crystal & space group & system & theory & remark & result & observed \\
\hline
Mo$_{2}$Ga$_{2}$C & P6$_{3}$/mmc & - & r2SCAN meta-GGA & - & unit-cell parameter a 3.043 Å; c-axis lattice parameter 17.99 Å & a = 3.033, c = 18.081 Å \\
TiVPt$_{6}$ & P4/mmm & iron on the vanadium site, 1-in-4 replacement & r2SCAN meta-GGA & - & unit-cell parameter a 3.910 Å; c-axis lattice parameter 7.817 Å; average distance from the dopant site to its 12 nearest neighbors 2.771 Å; relative change in mean atomic volume -0.154 % & - \\
MnFe2Co2Ni7 & P4/mmm & Ru substituting for Fe, 1 in 8 & GGA-PBEsol & - & unit-cell parameter a 3.479 Å; c-axis lattice parameter 10.63 Å; average distance from the dopant site to its 12 nearest neighbors 2.491 Å; relative change in mean atomic volume 0.561 % & - \\
C40 molybdenum disilicide & - & rhenium on the molybdenum site, 1-in-9 replacement & r2SCAN meta-GGA & - & unit-cell parameter a 4.578 Å; c-axis lattice parameter 6.584 Å; average distance from the dopant site to its 10 nearest neighbors 2.614 Å; relative change in mean atomic volume -0.227 % & - \\
RbF$_{2}$ & I4/mmm & - & r2SCAN meta-GGA & - & unit-cell parameter a 3.894 Å; c-axis lattice parameter 7.400 Å; crystal density 3.655 g cm⁻³; average nearest-neighbour interatomic distance 2.218 Å; average distance from Rb to its 2 nearest neighbors 2.716 Å & - \\
Hf$_{7}$TiC$_{8}$ & C2/m & scandium on the hafnium site (site 4 of 4), 7.14% Sc-doped & r2SCAN meta-GGA & - & unit-cell parameter a 11.29 Å; lattice parameter b 6.518 Å; c-axis lattice parameter 5.639 Å; average distance from the dopant site to its 6 nearest neighbors 2.324 Å; relative change in mean atomic volume -0.002 % & - \\
CoPO4 & Pnma & As substituting for P, 12.5% As & HSE06 hybrid DFT & not the ground state & unit-cell parameter a 9.646 Å; lattice parameter b 5.899 Å; c-axis lattice parameter 4.839 Å; average distance from the dopant site to its 4 nearest neighbors 1.680 Å; relative change in mean atomic volume 1.056 % & - \\
Ag$_{4}$InSnSb$_{2}$ & Pmm2 & - & GGA-PBEsol & - & unit-cell parameter a 4.154 Å; lattice parameter b 4.160 Å; c-axis lattice parameter 10.08 Å; crystal density 8.660 g cm⁻³; average nearest-neighbour interatomic distance 2.944 Å; average distance from In to its 12 nearest neighbors 3.391 Å & - \\
Pt3B & P2221 & C substituting for B, 1 in 8 & r2SCAN meta-GGA & - & unit-cell parameter a 3.820 Å; lattice parameter b 7.260 Å; c-axis lattice parameter 3.969 Å; average distance from the dopant site to its 6 nearest neighbors 2.132 Å; relative change in mean atomic volume -0.141 % & - \\
AgRhF4 & C2/c & - & r2SCAN meta-GGA & - & unit-cell parameter a 7.346 Å; lattice parameter b 11.15 Å; c-axis lattice parameter 5.333 Å & - \\
Ni$_{3}$AgCu$_{2}$Sn$_{2}$ & P$\bar{4}$m2 & platinum on the silver site, 1-in-4 replacement & r2SCAN meta-GGA & - & unit-cell parameter a 3.921 Å; c-axis lattice parameter 7.219 Å; average distance from the dopant site to its 12 nearest neighbors 2.740 Å; relative change in mean atomic volume -0.641 % & - \\
Hf2CrSi2 & P4/mbm & - & r2SCAN meta-GGA & - & unit-cell parameter a 6.460 Å; c-axis lattice parameter 3.810 Å & - \\
In2AlP3 & C2221 & - & r2SCAN meta-GGA & - & unit-cell parameter a 5.765 Å; lattice parameter b 17.24 Å; c-axis lattice parameter 5.755 Å & - \\
B2 PdCu & Pm$\bar{3}$m & - & r2SCAN meta-GGA & - & unit-cell parameter a 2.980 Å; crystal density 10.66 g cm⁻³; average nearest-neighbour interatomic distance 2.581 Å; average distance from Pd to its 8 nearest neighbors 2.581 Å & a = 3.004 Å (CsCl type) \\
Cd2Hg2STe3 & Pmm2 & As substituting for Te (site 1 of 3), 1 in 12 & r2SCAN meta-GGA & - & unit-cell parameter a 4.513 Å; lattice parameter b 4.479 Å; c-axis lattice parameter 12.75 Å; average distance from the dopant site to its 4 nearest neighbors 2.584 Å; relative change in mean atomic volume -1.613 % & - \\
HfV$_{2}$MoO$_{10}$ & Pmn2$_{1}$ & zirconium on the hafnium site, 1-in-4 replacement & HSE06 hybrid DFT & - & unit-cell parameter a 5.587 Å; lattice parameter b 11.93 Å; c-axis lattice parameter 7.030 Å; average distance from the dopant site to its 6 nearest neighbors 2.072 Å; relative change in mean atomic volume 0.169 % & - \\